{"formula": "MgZnO2", "sg": "P3m1", "case": "1 + 1 superlattice", "xc": "PBEsol+D3(BJ)", "volume [Å³/atom]": 11.6}
{"formula": "cubic Co3Mo", "sg": "No. 221", "xc": "r²SCAN", "net moment [μB/atom]": 0.30}
{"formula": "monoclinic Ga4O7Sr", "sg": "No. 15", "case": "ε_[010] = +0.75%, uniaxial", "xc": "CHGNet 0.3.0 (machine-learned potential)", "volume [Å³/atom]": 14.8, "expt.": "unstrained Ga4O7Sr (C2/c): volume = 14.11 Å³/atom (diffraction)"}
{"formula": "cubic AlCoIrTi", "sg": "No. 216", "case": "in the HfIrCoAl lattice", "xc": "PET-OMat-S (machine-learned potential)", "lowest optical phonon at the zone centre (negative if imaginary) [cm⁻¹]": 143.1}
{"formula": "cubic CoCrTa2", "sg": "No. 225", "xc": "GGA-PBEsol", "elastic constant C12 [GPa]": 170.1, "elastic constant C44 [GPa]": 81.11, "largest spin moment on one atom [μB]": 0.942, "Poisson's ratio (Hill average)": 0.334, "longitudinal speed of sound in a polycrystal [km/s]": 5.067, "transverse speed of sound in a polycrystal [km/s]": 2.530}
{"formula": "double perovskite GeLa2MgO6", "case": "external pressure of 15 GPa", "xc": "HSE", "remark": "without LO-TO splitting", "top optical phonon [cm-1]": 821}
{"formula": "rhombohedral HfN2Zn", "sg": "No. 166", "xc": "AM05", "calculated band gap [eV]": 1.17}
{"formula": "tetragonal O4SeSr", "sg": "No. 88", "case": "ε_biax = -2.25% in the (001) plane, all other strains zero", "xc": "HSE", "calculated band gap [eV]": 6.04}
{"formula": "monoclinic Cs2O5Ti2", "sg": "No. 12", "xc": "r²SCAN", "density [g/cm³]": 4.537, "mean distance to the nearest neighbour [Å]": 2.092, "lattice constant a [Å]": 11.41, "lattice constant b [Å]": 3.847, "lattice constant c [Å]": 7.511, "β of the conventional cell [°]": 101.3}
{"formula": "tetragonal Ba2IrO4", "sg": "No. 139", "case": "+1% biaxial strain parallel to (110)", "xc": "PET-MAD-S 1.6 (machine-learned potential)", "energy relative to the unstrained cell [meV/atom]": 1.975, "mean in-plane stress, positive in tension [GPa]": 1.958}
{"formula": "trigonal SSe5Zr3", "sg": "No. 156", "xc": "rVV10", "calculated band gap [eV]": 0.34}
{"formula": "Sn2Cd3STe4", "sg": "R3m", "xc": "GGA-PBEsol", "energy of formation [eV/atom]": -0.26}
{"formula": "cubic IrMoTiZr", "sg": "No. 216", "case": "in the TiTaMoIr lattice", "xc": "rMS-RPBEl", "density of states within about 0.2 eV of the Fermi level [states/eV per atom]": 0.777, "mean Fermi velocity [10⁵ m/s]": 3.875}
{"formula": "rhombohedral AgCaZn2", "sg": "No. 166", "xc": "PET-OMat-S (machine-learned potential)", "elastic constant C44 [GPa]": 14.82, "Poisson's ratio (Hill average)": 0.355, "longitudinal speed of sound in a polycrystal [km/s]": 3.199, "transverse speed of sound in a polycrystal [km/s]": 1.518, "elastic Debye temperature [K]": 181.9}
{"formula": "rhombohedral CaLa2O6Zr", "sg": "No. 148", "xc": "GGA-PBEsol", "remark": "doubtful", "mean electron mass [m_e]": 2.82}
{"formula": "KBa2O6At", "sg": "R-3", "xc": "r²SCAN", "remark": "without LO-TO splitting", "top optical phonon [cm-1]": 658}
{"formula": "Cs2Be2Br3Cl3", "sg": "P1", "xc": "HSE", "remark": "doubtful: it includes the strain energy of another functional's geometry", "energy of mixing from CsBeCl3 and CsBeBr3 in the C2/m structure [meV/atom]": -4.465}
{"formula": "trigonal HfSe10W4", "sg": "No. 164", "xc": "GFN1-xTB (tight binding)", "volume [Å³/atom]": 19.4}
{"formula": "hexagonal ZnZr2", "sg": "No. 194", "xc": "vdW-DF-cx", "energy of formation [eV/atom]": -0.15}
{"formula": "tetragonal LiRh2Ti", "sg": "No. 123", "xc": "r²SCAN+rVV10", "volume [Å³/atom]": 13.3}
{"formula": "C40 NbSi2", "sg": "No. 181", "xc": "PBEsol+SOC", "density of states within about 0.2 eV of the Fermi level [states/eV per atom]": 0.377}
{"formula": "ZrCuSn", "sg": "P-6m2", "xc": "r²SCAN", "density [g/cm³]": 8.045, "mean distance to the nearest neighbour [Å]": 2.702, "lattice constant a [Å]": 4.415, "lattice constant c [Å]": 6.689, "mean distance from the Sn site to its 3 nearest neighbours [Å]": 2.582}
{"formula": "IrPtSn4", "sg": "P4/mmm", "xc": "r²SCAN", "energy of formation [eV/atom]": -0.40}
{"formula": "WHfTiO6", "sg": "P312", "xc": "GGA-PBEsol", "lowest optical phonon at the zone centre (negative if imaginary) [cm⁻¹]": 84.64}